DFT results

Compound, Symmetry, Case, Theory, Remark, Result, experiment
In5Ga2P5As2, #160, at 3 gigapascals, r²SCAN, -, calculated Eg (direct) 0.677 eV, -
FeRh3Al2, P4/mmm, +1.5% uniaxial strain along [100], r²SCAN, -, net magnetization 0.73 μB per atom, -
ordered Cd0.2Zn0.8S, #160, -, HSE, -, calculated band gap Eg 2.70 eV, "Cd0.2Zn0.8S (alloy, F-43m): band gap = 3.25 eV (film, 190 nm, optical absorption)"
Cd2Zn3SSe4, #160, (11-20) plane strained biaxially by -4.5%, r2SCAN+rVV10, -, calculated band gap Eg 1.30 eV, -
Sb4Se3, #166, at 1 gigapascals, rVV10, -, lowest ω_opt(Γ) (< 0 if imaginary) 32.77 cm⁻¹, -
Al5P3AsSb, R3m, on the lattice of Ga5P3AsSb, MACE-MPA-0 (machine-learned potential), -, lowest ω_opt(Γ) (< 0 if imaginary) 50.83 cm⁻¹, -
Cs4Au2BiSb, #38, -, r²SCAN, -, atomic volume 43.6 Å³/atom, -
La6MoO12, #148, -, MACE-MPA-0 (machine-learned potential), -, lowest ω_opt(Γ) (< 0 if imaginary) 80.31 cm⁻¹, -
LuZnPO, #166, -, AM05, -, direction-averaged hole mass mh (harmonic mean) 0.342 m_e, -
AgSn, #63, -, HSE, doubtful, average band velocity magnitude at EF 10.66 10⁵ m/s, -
Ti3TaIn2, P-3m1, -, GGA-PBEsol, -, bulk modulus B 131 GPa, -
anti-B-sesquioxide-type magnesium nitride, -, -, PET-MAD-S 1.6 (machine-learned potential), without LO-TO splitting, highest Γ-point phonon frequency 702 cm⁻¹, -
CdZn3Se4, P-4m2, -, Stillinger-Weber (force field), -, atomic volume 23.9 Å³/atom, -
Pt6CdAg3, #6, (010) plane strained biaxially by +1.5%, r2SCAN+SOC, -, D(E) averaged from about 0.2 eV below to about 0.2 eV above EF 0.545 states/eV per atom, -
Ti2W3N5, #187, -, r²SCAN, -, D(E) averaged from about 0.2 eV below to about 0.2 eV above EF 0.276 states/eV per atom, -
Ta2NbMoP4, #25, -, SCAN, -, D(E) averaged from about 0.2 eV below to about 0.2 eV above EF 0.344 states/eV per atom, -
ordered Ge0.5Si2.5N4, #216, at 4 gigapascals, v2-sregTM, -, calculated Eg (direct) 3.801 eV, -
Sc4HfTiCo6, #139, -, r2SCAN+rVV10, doubtful: it includes the strain energy of another functional's geometry, enthalpy of formation -0.37 eV per atom, -
Al5InAs6, P-31m, -3% uniaxial strain along [1-100], PET-OMat-S (machine-learned potential), -, strain energy 4.199 meV/atom; uniaxial stress (tension positive) -2.290 GPa, -
CaOF, C2/m, -, N12, doubtful, direction-averaged hole mass mh (harmonic mean) 8.038 m_e, -
ordered NbAs0.5P0.5, #7, -, DFT-LDA, doubtful: it includes the strain energy of another functional's geometry, enthalpy of formation -0.91 eV per atom, -
CuNb2S5O, #1, "+4.5% strain along the [010] axis, no transverse cell relaxation", r²SCAN, -, calculated band gap Eg 0.00 eV, -
GaAlPSb, #25, -, r²SCAN, -, atomic volume 24.5 Å³/atom, -
Pb4Cd2Se5Te, #164, (0001) plane strained biaxially by +0.75%, WC, -, atomic volume 27.2 Å³/atom, -